Calculated properties

DFT (PBE) gives TiWNi2Si4 (space group P2/m, monoclinic) (at 4 GPa) a length of lattice vector a of 4.485 angstrom, a length of lattice vector b of 3.379 angstrom, a unit cell dimension c of 6.915 angstrom, a mass density of 7.312 g/cc, a ⟨d_NN⟩ of 2.401 angstrom and a shortest center-to-vertex distance in the Ni coordination polyhedron of 2.336 angstrom.
r2SCAN meta-GGA predicts that NbSeS (space group P-6m2) (remark: doubtful: it includes the strain energy of another functional's geometry) has a heat of formation of -1.08 eV/atom.
PET-MAD-S 1.6 (machine-learned potential) predicts that Mo2S3Se (space group Pm) (remark: doubtful: it includes the strain energy of another functional's geometry) has a heat of formation of -0.92 eV/atom.
DFT-LDA predicts that TaW5N6 (space group C2/m) has a mean atomic volume of 9.9 Å3/atom.
DFT (PBEsol) gives CdCO (space group I212121) (+1% biaxial strain in the (001) plane) (remark: doubtful) a density of states within about 0.2 eV of the Fermi energy of 0.069 states/eV per atom.
r2SCAN meta-GGA gives ordered W0.5Mo0.5O3 (space group P4mm, tetragonal) a mean atomic volume of 14.0 Å3/atom.
DFT-LDA predicts that altaite (PbTe) (remark: without LO-TO splitting) has a top zone-centre optical mode of 47 1/cm. As measured, it has a highest zone-centre phonon of 31.46 cm⁻¹ (rocksalt, 296 K, inelastic neutron scattering).
MEAM (force field) gives L10 NiPt (space group P4/mmm) a mean atomic volume of 13.0 Å3/atom.
PET-OMAD-S (machine-learned potential) predicts that Ta6AlSiC4 (space group P-6m2, hexagonal) has a second-order elastic constant C44 of 169.4 GPa, a ν_VRH of 0.276, a polycrystalline longitudinal elastic wave velocity v_l of 5.436 km s⁻¹, a speed of sound (shear waves, polycrystal) of 3.023 km s⁻¹ and a Debye temperature from elastic constants of 428.0 K.
PBE+D3(BJ) predicts that ordered AlTe0.5Se0.375S0.125 (space group P3m1, trigonal) has a mean atomic volume of 26.9 Å3/atom.
PBE+D3(BJ) predicts that AlB7As8 (space group Imm2, orthorhombic) (remark: doubtful: the gap is so narrow that the bands may be inverted) has a m_e* of 0.29 m₀.
PBE+D3(BJ) gives CaZnO2 (space group P-4m2) (remark: doubtful: it includes the strain energy of another functional's geometry) a heat of formation of -2.12 eV/atom.